{"formula": "Ga3AlPSb3", "sg": "Pmm2, orthorhombic", "xc": "HSE06 hybrid DFT", "calculated smallest direct gap [eV]": 0.852, "hole mass (harmonic mean over directions) [m_e]": 0.134}
{"formula": "TiNb4", "sg": "I4/m, tetragonal", "case": "constrained to the TiMo4 lattice", "xc": "optPBE-vdW", "density of states within about 0.2 eV of the Fermi level [states/eV per atom]": 1.453}
{"formula": "FeSn4", "sg": "P4/mcc, tetragonal", "xc": "MACE-MPA-0 (machine-learned potential)", "elastic constant C44 [GPa]": 18.24, "Poisson's ratio (Hill average)": 0.360, "longitudinal speed of sound in a polycrystal [km/s]": 2.754, "transverse speed of sound in a polycrystal [km/s]": 1.290, "elastic Debye temperature [K]": 151.0}
{"formula": "CuPt3Au3In3", "sg": "P3m1, trigonal", "xc": "AM05", "calculated band gap [eV]": 0.0}
{"formula": "BiSeCl", "sg": "P21/m, monoclinic", "xc": "rev-vdW-DF2", "volume [Å³ per atom]": 30}
{"formula": "S", "sg": "I4/mmm", "case": "at 3 GPa", "xc": "r²SCAN+D3(BJ)", "lowest optical phonon at the zone centre (negative if imaginary) [cm⁻¹]": 201.1}
{"formula": "VAu2", "sg": "Cmcm, orthorhombic", "xc": "DFT (PBEsol)", "lattice constant a [Å]": 8.417, "lattice constant b [Å]": 4.779, "lattice constant c [Å]": 4.779, "density [g/cm³]": 15.37, "measured": "a = 8.482, b = 4.81, c = 4.684 Å (diffraction, on the paper's own axes)"}
{"formula": "TaMnCoAl", "sg": "F-43m, cubic", "case": "+1.6% (110) biaxial strain", "xc": "GAM", "volume [Å³ per atom]": 13}
{"formula": "LaCo2GeSb", "sg": "P4/nmm", "case": "on the lattice of LaAg2GeSb", "xc": "DFT (PBEsol)", "density of states within about 0.2 eV of the Fermi level [states/eV per atom]": 1.069, "spin polarisation near the Fermi level [%]": 5.68, "largest spin moment on one atom [μB]": 0.888}
{"formula": "Zr4RhPdP2", "sg": "Pm, monoclinic", "xc": "DFT (PBEsol)", "mean distance from the Rh site to its 9 nearest neighbours [Å]": 2.708}
{"formula": "SrZrO3", "sg": "Cmcm, orthorhombic", "case": "at 5 GPa", "xc": "r2SCAN meta-GGA", "volume [Å³ per atom]": 14, "measured": "SrZrO3 (Pnma) at ambient pressure: volume 13.79 Å³/atom (diffraction)"}
{"formula": "rhombohedral graphite (C)", "sg": "R-3m", "case": "-0.75% uniaxial strain along [11-20]", "xc": "GFN1-xTB (tight binding)", "energy relative to the unstrained cell [meV/atom]": 1.627, "uniaxial stress, positive in tension [GPa]": -8.162}
{"formula": "Rb3NaAu2As2", "sg": "Pm, monoclinic", "xc": "HSE06 hybrid DFT", "formation energy [eV per atom]": -0.5}
{"formula": "YAuZn2Ge", "sg": "I4mm", "xc": "vdW-DF-cx", "volume [Å³ per atom]": 18}
{"formula": "La2ErAg", "sg": "I4/mmm, tetragonal", "xc": "DFT (PBEsol)", "magnetic moment [μB per atom]": 0.6}
{"formula": "MnB4", "sg": "Immm, orthorhombic", "case": "parallel spin configuration", "xc": "r²SCAN+rVV10", "volume [Å³ per atom]": 7, "measured": "MnB4 (C2/m): volume 7.33 Å³/atom (diffraction)"}